Calculated properties

## cubic InP in F-43m
BEEF-vdW results
lattice constant a: 5.981 Å
expt.: a = 5.869 Å (cubic)

## Cs2Ba3(P2O7)2 in P212121
DFT (PBE) results
lattice constant a: 9.060 Å
lattice constant b: 9.873 Å
lattice constant c: 18.968 Å
expt.: a = 9.017, b = 9.606, c = 18.689 Å (296 K, diffraction, on the paper's own axes)

## ZrAu2 in I4/mmm
MS2 results
lattice constant a: 3.545 Å
lattice constant c: 8.751 Å
expt.: a = 3.544, c = 8.732 Å (MoSi2 type)

## YbCl2 in Pbca
hybrid DFT (HSE06) results
lattice constant a: 6.761 Å
lattice constant b: 13.308 Å
lattice constant c: 6.973 Å
expt.: a = 6.7, b = 13.18, c = 6.96 Å (diffraction, on the paper's own axes)

## ZnBr2 in I41/acd
DFT (r2SCAN) results
lattice constant a: 11.771 Å
lattice constant c: 21.562 Å
expt.: a = 11.389, c = 21.773 Å (diffraction)

## ZrSe3 in P21/m
r2SCAN0 results
lattice constant a: 5.483 Å
lattice constant b: 3.765 Å
lattice constant c: 9.731 Å
cell angle β: 97.71 degrees
expt.: a = 5.415, b = 3.753, c = 9.473 Å (295 K, powder X-ray diffraction, on the paper's own axes)

## trippkeite (CuAs2O4)
r2SCAN+D3 results
lattice constant a: 8.568 Å
lattice constant c: 5.528 Å
expt.: a = 8.55 Å (trippkeite)

## monoclinic Al2Mo3O12
r2SCAN0 results
lattice constant a: 15.379 Å
lattice constant b: 9.019 Å
lattice constant c: 15.343 Å
cell angle β: 109.05 degrees